Simulation summary

At the DFT-r2SCAN level, chalcopyrite cadmium germanium arsenide (110) (6.4 Å slab) shows a theoretical lowest direct bandgap of 0.701 eV. As measured, bulk CdGeAs2 (I-42d) has a band gap of 0.53 eV.
At the DFT-HSE06 level, ordered In0.5Ga0.5S in R3m shows a theoretical lowest direct bandgap of 1.792 eV.
At the HSE03 level, ordered AlP0.5As0.5 (11-20) in R3m (9.9 Å slab) shows a theoretical lowest direct bandgap of 1.669 eV.
At the WC level, ordered Cs0.5K0.5Br (11-20) in R-3m (5.0 Å slab) shows a theoretical lowest direct bandgap of 4.180 eV.
At the HSE06@PBE level, zinc telluride (110) in F-43m (4.4 Å slab) shows a theoretical lowest direct bandgap of 3.156 eV. As measured, bulk ZnTe (cubic, F-43m) has a band gap of 2.26 eV (300 K).
At the DFT-HSE06 level, rutile titanium dioxide (001) (7.4 Å slab) shows a theoretical lowest direct bandgap of 3.201 eV. Experimentally, bulk TiO2 (rutile, P42/mnm) has a smallest direct gap of 3.2 eV.
At the DFT-HSE06 level, R8 silicon (11-20) in R-3 (16.4 Å thick hydrogen-passivated film) shows a theoretical lowest direct bandgap of 0.809 eV. Measurements on bulk Si (diamond, Fd-3m) find a smallest direct gap of 3.4 eV (approximate).
At the DFT-PBE level, the (100) surface of Si3GeSn2 in Imm2 (8.2 Å film, hydrogen-capped) shows a theoretical lowest direct bandgap of 0.886 eV.
At the DFT-r2SCAN level, TiGeO4 (001) in P-421m (17.6 Å slab) shows a theoretical lowest direct bandgap of 1.983 eV.
According to GLLB-SC, a two-dimensional crystal of Mo3Se2S4 in P1 (1L) has a theoretical lowest direct bandgap of 2.305 eV.
At the HSE06@PBE level, the (11-20) surface of InGa3P4 in P3m1 (4.0 Å film) shows a theoretical lowest direct bandgap of 2.744 eV.
At the HSE06+D3(BJ) level, a two-dimensional crystal of BiSbTe3 in R3m (2 monolayers) shows a theoretical lowest direct bandgap of 0.729 eV.
At the DFT-PBEsol level, tantalum pentoxide (010) in Pmmn (13.1 Å slab) shows a theoretical lowest direct bandgap of 1.802 eV. When bulk Ta2O5 (Amm2) is measured, the band gap is 4.0 eV (powder, diffuse reflectance).
According to PBE0@PBE, the tantalum niobium oxide TaNbO5 in Cm has a theoretical lowest direct bandgap of 5.555 eV.
At the PBE0@PBE level, cesium magnesium chloride (10-10) in P63/mmc (6.2 Å slab) shows a theoretical lowest direct bandgap of 7.065 eV. As measured, bulk CsMgCl3 (P63/mmc) has a band gap of 8.5 eV.
At the DFT-r2SCAN level, MoSeTe in P-3m1 shows a theoretical lowest direct bandgap of 1.309 eV.
At the RPBE level, gallium niobate (100) in C2/m (6.0 Å slab) shows a theoretical lowest direct bandgap of 3.713 eV.
According to PBE+SOC, rock-salt strontium oxide (001) (15.6 Å slab) (remark: doubtful: the pseudopotential, basis or grid may have caused an error) has a theoretical lowest direct bandgap of 2.678 eV. When SrO (Fm-3m) is measured, the smallest direct gap is 5.79 eV (at X, at an unstated temperature, by optical measurements, on a single crystal).
At the PBE+D3(BJ) level, GePbCSn (11-20) in R3m (4.1 Å slab) shows a theoretical lowest direct bandgap of 0.575 eV.
At the HSE06@PBE level, a two-dimensional crystal of HfSSe in P3m1 (1L) shows a theoretical lowest direct bandgap of 2.594 eV.
According to HSE06@PBE, InGaAl2O6 in P-3m1 has a theoretical lowest direct bandgap of 4.509 eV.
According to HSE06@PBE, the (100) surface of SrI2 in Pnma (12.6 Å film) has a theoretical lowest direct bandgap of 4.790 eV.
At the DFT-PBE level, β-germanium nitride (0001) (4.7 Å slab) shows a theoretical lowest direct bandgap of 0.397 eV.
According to DFT-HSE06, a two-dimensional crystal of InSbSeTe2 in R3m (2 monolayers) has a theoretical lowest direct bandgap of 1.198 eV.
At the HSE06@PBE level, Ga2AlSb3 in P3m1 shows a theoretical lowest direct bandgap of 0.853 eV.
At the HSE06@PBE level, 1T-HfS2 in P-3m1 shows a theoretical lowest direct bandgap of 2.783 eV.
At the DFT (LDA) level, the (100) facet of hafnium tin oxide HfSnO4 in Cmmm (10.1 Å slab) shows a theoretical lowest direct bandgap of 1.261 eV.
At the DFT-r2SCAN level, GeZrO4 (010) in Cmmm (10.0 Å slab) shows a theoretical lowest direct bandgap of 1.256 eV.
At the HSE06@PBE level, the (10-10) facet of calcium lithium arsenide CaLiAs in P-62m (18.6 Å slab) shows a theoretical lowest direct bandgap of 1.455 eV.
According to optB88-vdW, the (010) facet of bismuth indium sulfide BiInS3 in P21/m (7.7 Å slab) has a theoretical lowest direct bandgap of 1.894 eV. In the lab, BiInS3 (Pnma) shows a band gap of 1.3 eV (film, 500 nm, optical absorption).
At the HSE06@PBE level, B1 barium sulfide (001) (19.3 Å slab) shows a theoretical lowest direct bandgap of 2.992 eV. In experiments on bulk BaS (NaCl structure, Fm-3m), the smallest direct gap is 3.94 eV (2 K, at X).
At the DFT-HSE06 level, the (100) facet of cadmium zinc telluride Cd2ZnTe3 in I-4m2 (9.0 Å slab) shows a theoretical lowest direct bandgap of 2.348 eV.